Calculations on shandite-type Co₃Sn₂S₂ (FM ordering) with PBE+D2 yield a density of states within about 0.4 eV of the Fermi level of 0.532 states/eV per atom, a spin polarisation near the Fermi level of 17.36 % and a largest spin moment on one atom of 0.308 μB. When Co3Sn2S2 (rhombohedral shandite, R-3m) is measured, the ordered moment is 0.3 μB (for Co, earlier transport measurements as cited).

Calculations on SrGeTeS6 (P-31m) with DFT (PBE) (remark: doubtful) yield a density of states within about 0.4 eV of the Fermi level of 0.648 states/eV per atom.

With PBE+D3(BJ), we obtain for As (#194) (remark: doubtful) a density of states within about 0.4 eV of the Fermi level of 0.391 states/eV per atom.

Calculations on Hf₂NbSiO₈ (#115) (pressure: 1.5 GPa) with DFT (PBE) (remark: doubtful) yield a density of states within about 0.4 eV of the Fermi level of 0.223 states/eV per atom.

With r²SCAN+D3(BJ), we obtain for Ga2NP (P3m1) a density of states within about 0.4 eV of the Fermi level of 0.151 states/eV per atom.

With DFT (PBE), we obtain for NaYIr₅Ag₅ (#35) a density of states within about 0.4 eV of the Fermi level of 0.627 states/eV per atom.

Calculations on Sb3Fe2AlO9 (Cmmm) with DFT (PBEsol) yield a density of states within about 0.4 eV of the Fermi level of 0.374 states/eV per atom, a spin polarisation near the Fermi level of -44.68 % and a largest spin moment on one atom of 2.373 μB.

Calculations on HfZrNb₂W₂ (#51) (cell parameters taken from HfZrV₂W₂) with DFT (r2SCAN) yield a density of states within about 0.4 eV of the Fermi level of 0.708 states/eV per atom.

Calculations on TaW₂MoSe₈ (#25) with GFN1-xTB (tight binding) yield a density of states within about 0.4 eV of the Fermi level of 0.291 states/eV per atom, a shear modulus (Hill average) of 32.00 GPa, a Young's modulus (Hill average) of 79.93 GPa and a Poisson's ratio (Hill average) of 0.249.

Calculations on Ta₃Mo₂CrN₆ (#12) (biaxially strained by -2.25% in the (001) plane) with DFT (PBE) yield a density of states within about 0.4 eV of the Fermi level of 0.368 states/eV per atom, an energy relative to the unstrained cell of 22.87 meV/atom and a mean in-plane stress, positive in tension of -16.22 GPa.

Calculations on orthorhombic Mo₂C (biaxially strained by +1% in the (001) plane) with DFT (r2SCAN) yield a density of states within about 0.4 eV of the Fermi level of 0.557 states/eV per atom.

With DFT-LDA, we obtain for Ir2Ni6GeSi3 (Pm) a density of states within about 0.4 eV of the Fermi level of 0.412 states/eV per atom.

Calculations on V₃MoSe₈ (#187) with rVV10 yield a density of states within about 0.4 eV of the Fermi level of 0.337 states/eV per atom, a spin polarisation near the Fermi level of -18.48 % and a largest spin moment on one atom of 0.879 μB.

Calculations on TaWMo₂S₈ (#44) (biaxially strained by +2.4% in the (010) plane) with optB88-vdW yield a density of states within about 0.4 eV of the Fermi level of 0.207 states/eV per atom.

Calculations on MoCoSi (#38) (+1.5% axial strain in the [001] direction) with WC yield a density of states within about 0.4 eV of the Fermi level of 0.689 states/eV per atom.

With DFT-LDA, we obtain for VW₄Si₁₀ (#139) (pressure: 8 GPa) a density of states within about 0.4 eV of the Fermi level of 0.205 states/eV per atom.

Calculations on ZnCu2O3 (P4/nmm) with vdW-DF2 (remark: doubtful) yield a density of states within about 0.4 eV of the Fermi level of 0.373 states/eV per atom.

With DFT (PBEsol), we obtain for MgFeTe₂ (#156) (remark: doubtful) a density of states within about 0.4 eV of the Fermi level of 0.954 states/eV per atom and a spin polarisation near the Fermi level of -70.41 %.

Calculations on Ta₃SnS₆ (#193) with PW91 yield a density of states within about 0.4 eV of the Fermi level of 0.269 states/eV per atom.

With DFT-LDA, we obtain for LiYZn₆P₅ (#107) a density of states within about 0.4 eV of the Fermi level of 0.228 states/eV per atom.

Calculations on Sb₂S (#64) (pressure: 4 GPa) with LAK yield a density of states within about 0.4 eV of the Fermi level of 0.427 states/eV per atom.

With DFT (r2SCAN), we obtain for MoReS₄ (#51) (+3% axial strain in the [010] direction) (remark: doubtful) a density of states within about 0.4 eV of the Fermi level of 0.434 states/eV per atom.

Calculations on Ta₂Nb₃MoC₆ (#156) (-3% biaxial strain in (11-20), no Poisson relaxation) with PW91 yield a density of states within about 0.4 eV of the Fermi level of 0.348 states/eV per atom.

With DFT (PBE), we obtain for Sr2FeO3F (P4/nmm) (+1% biaxial strain in the (001) plane, other dimensions held) (remark: doubtful) a density of states within about 0.4 eV of the Fermi level of 0.257 states/eV per atom, a spin polarisation near the Fermi level of -60.45 % and an energy relative to the unstrained cell of 1.170 meV/atom.

Calculations on ZrTaNb5N7 (Cm) with DFT (PBEsol) yield a density of states within about 0.4 eV of the Fermi level of 0.368 states/eV per atom.

Calculations on Mo2ZrN3 (P-3m1) with DFT (PBE) yield a density of states within about 0.4 eV of the Fermi level of 0.552 states/eV per atom.

Calculations on Al₂B₄N₅P (#8) (pressure: 1 GPa) with DFT-LDA yield a density of states within about 0.4 eV of the Fermi level of 0.088 states/eV per atom.

With PBE+D3(BJ), we obtain for Ca₂Cu (#62) (+3.6% strain along the [100] axis, no transverse cell relaxation) a density of states within about 0.4 eV of the Fermi level of 0.787 states/eV per atom, an energy relative to the unstrained cell of 4.342 meV/atom and a uniaxial stress, positive in tension of 1.177 GPa.

Calculations on Pb₄FeRuTa₂O₁₂ (#139) with DFT (PBEsol) yield a density of states within about 0.4 eV of the Fermi level of 0.183 states/eV per atom, a spin polarisation near the Fermi level of -65.77 % and a largest spin moment on one atom of 3.502 μB.

With PBE+D3(BJ), we obtain for ZrPt₃Se₈ (#12) (+3% axial strain in the [001] direction) a density of states within about 0.4 eV of the Fermi level of 0.269 states/eV per atom, an energy relative to the unstrained cell of 4.726 meV/atom and a uniaxial stress, positive in tension of 2.339 GPa.

With DFT (PBE), we obtain for W₇CrN₈ (#156) a density of states within about 0.4 eV of the Fermi level of 0.416 states/eV per atom.

Calculations on gamma-Ni (spin polarisation off) with DFT (PBEsol) (remark: doubtful) yield a density of states within about 0.4 eV of the Fermi level of 2.116 states/eV per atom.